Computed values

## ordered Cd$_{0.5}$Zn$_{0.5}$S$_{0.75}$Se$_{0.25}$ (R3m, No. 160), uniaxial [0001] strain of +3%, laterally clamped
Stillinger-Weber (force field) results
strain energy: 7.282 meV per atom
axial stress under uniaxial loading (tensile positive): 3.187 GPa

## ordered PdGe$_{0.5}$Si$_{0.5}$ (Pmc2$_{1}$, No. 26)
PBEsol results
density of electronic states g(E) within roughly 0.2 eV on either side of the Fermi level: 0.297 states/eV per atom

## AgSbO$_{3}$ (Pm$\bar{3}$m, No. 221)
r2SCAN results
V/N: 12.1 Å³ per atom
experimental value: AgSbO3 (Fd-3m): volume = 13.44 Å³/atom (298 K, diffraction)

## ordered Sn$_{0.3}$Si$_{0.7}$ (I$\bar{4}$m2, No. 119), [001] axis strained uniaxially by +1.5%
PET-OMAD-S (machine-learned potential) results
V/N: 23.9 Å³ per atom

## CdCl2-type NiCl2 (R-3m), -4.5% biaxial strain in the (0001) plane, other dimensions held
B3LYP results
calculated VBM–CBM gap: 3.61 eV
experimental value: unstrained NiCl2 (R-3m): band gap = 4.7 eV

## TiSiO$_{4}$ (P2, No. 3)
rigid-ion Morse (force field) results
remark: without LO-TO splitting
highest phonon wavenumber at q = 0 (without LO–TO splitting): 1028 cm⁻¹

## WVO$_{4}$ (I$\bar{4}$m2, No. 119)
optB88-vdW results
remark: doubtful: it includes the strain energy of another functional's geometry
ΔE$_{f}$: -2.39 eV per atom

## NiBiAsO$_{5}$ (P$\bar{1}$, No. 2)
PBE+U results
length of lattice vector a: 5.328 Å
b: 6.822 Å
length of lattice vector c: 6.941 Å

## CrSBr (Pmmn), -0.8% uniaxial strain along [001]
LDA results
V/N: 20.8 Å³ per atom

## ScAl$_{3}$O$_{6}$ (Cm, No. 8)
MACE-MPA-0 (machine-learned potential) results
remark: without LO-TO splitting
highest phonon wavenumber at q = 0 (without LO–TO splitting): 792 cm⁻¹

## CoFe (Fd$\bar{3}$m, No. 227)
PBE results
spin polarisation of the electronic states near the Fermi level: -6.03 %
largest on-site spin moment: 2.086 μ_B
experimental value: CoFe (CuZn type, Pm-3m): ordered moment = 3 μB (for Fe, ordered state)

## TiRuO$_{4}$ (P2$_{1}$/c, No. 14)
MACE-MPA-0 (machine-learned potential) results
shear modulus (VRH average): 97.76 GPa
Hill-averaged Young's modulus: 259.0 GPa

## chalcopyrite MgSnAs$_{2}$ (I$\bar{4}$2d, No. 122)
PBEsol+D3(BJ) results
calculated lowest direct band-gap energy E$_{dir}$: 0.467 eV

## Rh$_{3}$Si$_{2}$ (P$\bar{3}$m1, No. 164), +1% equibiaxial strain in (0001)
LAK results
density of electronic states g(E) within roughly 0.2 eV on either side of the Fermi level: 0.242 states/eV per atom
strain energy: 2.531 meV per atom
average in-plane stress (tensile positive): 2.896 GPa

## Ti$_{3}$B$_{2}$Si (P6$_{3}$/mmc, No. 194), +0.8% equibiaxial strain in (0001)
r2SCAN results
density of electronic states g(E) within roughly 0.4 eV on either side of the Fermi level: 0.541 states/eV per atom

## YLu$_{3}$Ni$_{4}$Sb$_{4}$ (P$\bar{4}$3m, No. 215), external pressure of 12 GPa
MACE-MPA-0 (machine-learned potential) results
remark: without LO-TO splitting
highest phonon wavenumber at q = 0 (without LO–TO splitting): 249 cm⁻¹

## Cd$_{3}$MgZn$_{2}$O$_{6}$ (P31m, No. 157), [11$\bar{2}$0] axis strained uniaxially by -1%
r²SCAN+D3(BJ)-ATM results
strain energy: 0.332 meV per atom
axial stress under uniaxial loading (tensile positive): -0.756 GPa

## PtCoGeSi (Pmn2$_{1}$, No. 31)
MACE-MPA-0 (machine-learned potential) results
ΔE$_{f}$: -0.47 eV per atom

## ordered NbAs$_{0.5}$P$_{0.5}$ (Imm2, No. 44)
PBE results
V/N: 16.9 Å³ per atom

## Ru2CuAl6 (C2/m)
PET-OMAD-S (machine-learned potential) results
lowest optical-branch frequency at the BZ center (negative for an imaginary mode): 81.54 cm⁻¹

## In$_{3}$PSb$_{2}$ (P3m1, No. 156)
r2SCAN results
V/N: 31.9 Å³ per atom

## Ti2ZrNbSi4 (Pm)
PBEsol results
density of electronic states g(E) within roughly 0.2 eV on either side of the Fermi level: 0.468 states/eV per atom

## InGaZnO4 (R3m)
HSEsol results
calculated lowest direct band-gap energy E$_{dir}$: 2.684 eV
experimental value: InGaZnO4 (R-3m): band gap = 3.5 eV (single crystal)

## In$_{2}$NP (P$\bar{3}$m1, No. 164)
r2SCAN results
density of electronic states g(E) within roughly 0.2 eV on either side of the Fermi level: 0.336 states/eV per atom
average Fermi velocity: 7.443 10⁵ m/s